HfZnZr₄ [P4/mmm], (100) biaxial strain, ε = +0.75% by DFT-r2SCAN => near-Fermi-level density of states (DOS, window half-width ≈ 0.2 eV) 1.243 states/eV per atom, ΔE vs. the undeformed cell 1.083 meV per atom, average in-plane normal stress (+ tensile, − compressive) 1.129 GPa
HfMoN2 [P-6m2] by LAK => near-Fermi-level density of states (DOS, window half-width ≈ 0.2 eV) 0.354 states/eV per atom
Al₃La₂Zn₅ [P4̄m2], 3 GPa by optB88-vdW (remark: doubtful) => near-Fermi-level density of states (DOS, window half-width ≈ 0.2 eV) 0.396 states/eV per atom
B11 TiAu [P4/nmm] by LDA+SOC => near-Fermi-level density of states (DOS, window half-width ≈ 0.2 eV) 0.541 states/eV per atom, Fermi-surface average of vF 3.817 10⁵ m/s
Co₂CuNi [P2₁/m] by DFT-HSE06 => near-Fermi-level density of states (DOS, window half-width ≈ 0.2 eV) 0.312 states/eV per atom, spin polarization near EF -34.90 %, largest local spin magnetic moment μ_spin 2.247 μB
L10 FePt [P4/mmm] by r2SCAN+SOC => near-Fermi-level density of states (DOS, window half-width ≈ 0.2 eV) 0.620 states/eV per atom, largest local spin magnetic moment μ_spin 3.235 μB, largest absolute orbital contribution to an atom's magnetic moment 0.064 μB [measured: ordered moment 2.8 μB (for Fe, by neutron diffraction, on a bulk sample)]
Au₅Pt [P6̄2m], under uniaxial strain of -3% in the [11̄00] direction by revTPSS => near-Fermi-level density of states (DOS, window half-width ≈ 0.2 eV) 0.328 states/eV per atom
Al₄CuGe₂Sc [R3̄m], shear strain of +1.2% between the [0001] and [112̄0] directions by DFT-HSE06 => near-Fermi-level density of states (DOS, window half-width ≈ 0.2 eV) 0.152 states/eV per atom, ΔE vs. the undeformed cell 0.497 meV per atom, shear stress 0.739 GPa
Sc4As2SbSe [P2/m], +2.4% biaxial strain in the (001) plane by DFT-r2SCAN => near-Fermi-level density of states (DOS, window half-width ≈ 0.2 eV) 0.297 states/eV per atom, ΔE vs. the undeformed cell 11.50 meV per atom, average in-plane normal stress (+ tensile, − compressive) 3.508 GPa
BiGeTa [P4/nmm], cell parameters taken from TaGeSb by SCAN => near-Fermi-level density of states (DOS, window half-width ≈ 0.2 eV) 0.283 states/eV per atom
C₂NTi₃ [Immm] by OFR2 => near-Fermi-level density of states (DOS, window half-width ≈ 0.2 eV) 0.260 states/eV per atom
Ag₅VZn₄ [P4/mmm] by DFT-r2SCAN => near-Fermi-level density of states (DOS, window half-width ≈ 0.2 eV) 0.349 states/eV per atom, spin polarization near EF 8.33 %, largest local spin magnetic moment μ_spin 2.030 μB